Compound  Symmetry  System  Theory  Remark  Result  measured
orthorhombic ZrNi₃Y₄O₁₄  Pmna  -  r²SCAN+U  -  D_calc 5.64 g cm⁻³; E_compound − E_competing phases 79 meV per atom  -
Cu(NH2)2  C2/m  -  HSE  -  calculated band-gap energy 2.90 eV  -
cubic Mo₆Ba₄O₁₉  I23  -  a learned potential, Reuss's bound at 300 K, on a structure that the potential relaxed and DFT didn't  -  MLIP-predicted bulk modulus (Reuss average) at room temperature 108.5 GPa  -
hexagonal Mo₃KTe₃  P6₃/m  -  r²SCAN+rVV10  -  E_form -0.57 eV atom⁻¹  -
calcite-type GaBO₃  R3̄c  -  HSE  -  calculated band-gap energy 6.26 eV  -
OsIr2ZnGa2Ge2  Pnn2  (013) surface  r²SCAN  may be polar  surface energy per unit area 1.61 J/m2  -
tetragonal NbZrN  P4/nmm  -  r²SCAN  -  B0 218 GPa  -
cubic AuScSi  F4̄3m  -  r²SCAN  -  E_form -0.60 eV atom⁻¹  -
monoclinic WO₃  P2₁/c  -  r²SCAN  -  net magnetization 0.00 μB per atom  -
monoclinic Sc₁₂Ni₃N₁₂H₂  P2₁/m  -  r²SCAN  -  D_calc 4.73 g cm⁻³; E_compound − E_competing phases 25 meV per atom; atomisation energy per atom 6.07 eV atom⁻¹; density of states at the Fermi energy 0.12 per eV per atom  -
tetragonal MgAs₂P₂  P4₁2₁2  temperature: 900, bands: hse06, carriers: electrons, doping: 19  strained cells' levels (r²SCAN, without spin-orbit coupling)  -  conduction-band deformation potential 2.4 eV  -
zircon-type HfSiO₄  -  -  r²SCAN  -  lattice thermal conductivity along the a axis at room temperature from the Boltzmann transport equation with r2SCAN 19.34 W m⁻¹ K⁻¹; BTE-calculated b-direction phonon thermal conductivity κph at room temperature in r2SCAN 19.34 W m⁻¹ K⁻¹; c-axis lattice thermal conductivity at room temperature from the Boltzmann transport equation with r2SCAN 22.25 W m⁻¹ K⁻¹; κ-weighted median phonon MFP (r2SCAN, BTE, 300 K) 88.9 nm; r2SCAN-BTE orientationally averaged lattice thermal conductivity at room temperature in the isotopically pure limit 20.45 W m⁻¹ K⁻¹; four-phonon scattering fraction for heat-carrying modes at room temperature from the Boltzmann transport equation with r2SCAN 3.0 %  thermal conductivity 11 W/(m K) (polycrystal, 295 K), thermal conductivity 13.3 W/(m K) (polycrystal, 97.6% dense, 303 K, laser flash and hot disk)